DFT results

formula  space group  system  functional  result  lab value
NdLaCrGa₆  F4̄3m, No. 216  -  DFT-PBE  electronic density of states near the Fermi level (within about 0.2 eV) 0.967 states/eV per atom; spin polarization near the Fermi level 59.19 %; largest atomic spin magnetic moment 2.992 Bohr magnetons  -
α-GaPO₄  -  external pressure of 16 GPa  AM05  calculated band gap 4.94 eV  GaPO4 (P3121) at ambient pressure: band gap 7.1 eV
Sn₃GeO₈  C2/m, No. 12  biaxially strained by +1.5% in the (010) plane  DFT-PBEsol  length of lattice vector a 9.451 angstrom; b lattice parameter 6.217 angstrom; c-axis length 4.782 angstrom; theoretical density 6.581 g/cm3; average nearest-neighbour interatomic distance 1.977 angstrom; shortest center-to-vertex distance in the Sn coordination polyhedron 2.031 angstrom  -
Er₆Ni₇Al₁₆  Fm3̄m, No. 225  -  DFT-PBE  formation energy -0.58 eV atom⁻¹  -